According to r2SCAN meta-GGA, GdCo2Si2 in I4/mmm has a volume per atom of 14.6 Å3/atom.
At the r2SCAN meta-GGA level, Sr3Ni2 in Cmmm shows a volume per atom of 31.6 Å3/atom.
At the r2SCAN meta-GGA level, ScPd3Ga3 in R-3 shows a volume per atom of 16.5 Å3/atom.
According to r2SCAN meta-GGA, Ni4Si in I4/m has a volume per atom of 10.4 Å3/atom.
At the r²SCAN+rVV10 level, C22H16N2O2 in P-1 shows a volume per atom of 8.7 Å3/atom. In the lab, it shows a volume of 9.08 Å³/atom (123 K, diffraction).
According to r2SCAN meta-GGA, ScCrS3 in R-3 has a volume per atom of 19.1 Å3/atom.
According to r2SCAN meta-GGA, CuRuO4 in Pnc2 has a volume per atom of 10.0 Å3/atom.
According to r2SCAN meta-GGA, Rb3BeF5 in I4/mcm has a volume per atom of 17.3 Å3/atom.
According to r2SCAN meta-GGA, SrLaMg2Ru in P4/mmm has a volume per atom of 29.5 Å3/atom.
At the r2SCAN meta-GGA level, Zn4Ga5Al2 in Immm shows a volume per atom of 16.8 Å3/atom.
According to r2SCAN meta-GGA, SrCa3N2Br2 in Pm has a volume per atom of 21.4 Å3/atom.
At the r²SCAN+rVV10 level, C15H14O4S in P-1 shows a volume per atom of 9.4 Å3/atom.
According to r2SCAN meta-GGA, MAX-phase Ti3AuC2 has a volume per atom of 12.7 Å3/atom.
At the r2SCAN meta-GGA level, Mg4NbPt5 in P4/mmm shows a volume per atom of 15.6 Å3/atom.
At the r²SCAN+U level, Na5CoO2(CO3) in P2 shows a volume per atom of 15.0 Å3/atom.
At the r²SCAN+rVV10 level, Sr3PuTe4 in P4/mmm shows a volume per atom of 35.7 Å3/atom.